Calculated properties

compound & space group & observed & method & result \\
\hline
LiSrBO3 & P21/c & volume = 11.64 Å³/atom (diffraction) & BLYP & volume 12 Å³/atom \\
AlN & - & band gap = 5.9 eV (wurtzite, 300 K) & revTPSS & calculated band gap 4.1 eV \\